MoIrAl3 [P213] was studied in DFT (r2SCAN), where its ΔE_f equals -0.31 eV per atom. Zr3NbMo4N8 [Pm, no. 6] was studied in DFT (r2SCAN), where its ΔE_f equals -1.15 eV per atom. Within r2SCAN+U, Mg2MnGa2V3O2(PO4)4(OH)F [Pm, no. 6] is found to have a ΔE_f of -2.43 eV per atom. Within DFT (r2SCAN), Fe9Sn [I4/m, no. 87] is found to have a ΔE_f of 0.05 eV per atom. GdZrO4 [P-1, no. 2] was studied in DFT (r2SCAN), where its ΔE_f equals -3.37 eV per atom. BeAlAsTe [R3m, no. 160] was studied in DFT (r2SCAN), where its ΔE_f equals -0.53 eV per atom. Within DFT (r2SCAN), Ti2ReO6 [Pbcn, no. 60] is found to have a ΔE_f of -2.69 eV per atom. YCoCH [P42/mmc, no. 131] was studied in DFT (r2SCAN), where its ΔE_f equals -0.35 eV per atom. Within r2SCAN+rVV10, Sc2SiTe5 [C2/m, no. 12] is found to have a ΔE_f of -0.90 eV per atom. Within DFT (r2SCAN), Zn2MoSiN4 [Pca21, no. 29] is found to have a ΔE_f of -0.56 eV per atom. Within r2SCAN+D4, LiCdBi [F-43m, no. 216] is found to have a ΔE_f of -0.28 eV per atom. In the lab, LiMnO2 (Pmmn) shows a formation enthalpy of -839.4 kJ/mol (powder, 300 K). LiMnO2 [I-42d] was studied in hybrid DFT (HSE06), where its ΔE_f equals -1.84 eV per atom.